amorphous SiO<sub>2</sub> with 4.1 OH per 100 Å² of surface, bis(cyclopentadienyl)ruthenium adsorbed on a full inhibitor layer of trimethoxy(propyl)silane (bound by Si(nPr)(OMe)3 + H* → SiC5H13O2* + CH4O; 2.8 per nm²), less one molecule per cell,, 1.45 nm² periodic slab, gas held at 10 Pa by transition-state theory on HSE06-D3(BJ)//r2SCAN+rVV10 (remark: not checked against measurements; one patch of a glass that a learned potential made; the slab has a lower form; with estimated vibrations) => log10 θ<sub>eq</sub> of the intact molecule at 250 °C, neglecting reactions -6.0
gaseous HfCp2H, name: bis(cyclopentadienyl)hydridohafnium by ωB97M-V//ωB97X-D3(BJ) => energy of the relaxed cation relative to the cation at the neutral geometry -0.10 eV
the gas-phase dissociative ionization e⁻ + GaCl2(NEtMe) → GaCl(NEtMe)⁺ + Cl + 2 e⁻ by B2GP-PLYP-D3(BJ)//ωB97X-D3(BJ) (remark: not checked against measurements) => thermochemical threshold at 0 K 11.24 eV
TaRhTe<sub>4</sub> in Pmn2<sub>1</sub>, c > b > a by r2SCAN (remark: without dispersion, so weakly bound layers or chains may lie too far apart) => cell parameter a 3.800 Å, lattice parameter b 12.742 Å, c-axis length 13.859 Å [experimental value: a = 3.757, b = 12.548, c = 13.166 Å (powder XRD, on the paper's own axes)]
beta-Si<sub>3</sub>N<sub>4</sub>, complex of carbon substituting for silicon and oxygen substituting for nitrogen (C<sub>Si</sub>–O<sub>N</sub>), charge-state-specific ground-state geometry by HSE06 (remark: its two charges lie on unlike sites or axes; not checked against measurements) => (0/−) level relative to the valence band maximum 3.86 eV, pressure coefficient of the (0/-1) transition level relative to the valence band maximum 12 meV/GPa, ∂(E<sub>CBM</sub> − ε(0/-1))/∂P 2 meV/GPa
amorphous indium gallium zinc oxide with an atomic ratio of In:Ga:Zn = 2:1:2, O atom (neighbours Ga at 1.85 Å (which has 3 O), Ga at 1.88 Å (5 O), Zn at 2.11 Å (4 O), Zn at 2.14 Å (5 O); 3.43 Å from the defect) at an O vacancy (charge +1; the missing O was bonded to 1 In, 1 Ga and 1 Zn; nearest metals Ga at 1.9 Å, Zn at 2.1 Å, Zn at 2.6 Å, In at 3.0 Å and Ga at 3.7 Å) by HSE06 on r2SCAN geometries (remark: a learned potential made the glass; this form is never the stable one in HSE06) => s contribution to the local spin moment in the PAW sphere 0.004 electrons, p-electron spin moment of the atom within its PAW sphere 0.050 electrons
hydrogenated amorphous carbon with 36 atomic percent hydrogen (simulated as C<sub>96</sub>H<sub>54</sub>), one He atom, site: one cell's bottleneck, ring: 21 C, center to nearest atom of undisturbed glass: 1.48 Å, shortest contact: He–H 1.77 Å by transition-state theory on r2SCAN+rVV10 (remark: not checked against measurements; the glass is a bond-switching model; uncertain by an order of magnitude or more; a real film may be far more permeable) => log₁₀ gas permeability in mol·m/(m²·s·Pa), that cell, dilute limit, 25 °C -21.6, log₁₀ gas permeability in mol·m/(m²·s·Pa), that cell, dilute limit, 200 °C -18.4, log₁₀ gas permeability in mol·m/(m²·s·Pa), that cell, dilute limit, 400 °C -16.8
gaseous SiH2ISiH2I by ωB97X-D3(BJ) => electric dipole moment 0.00 D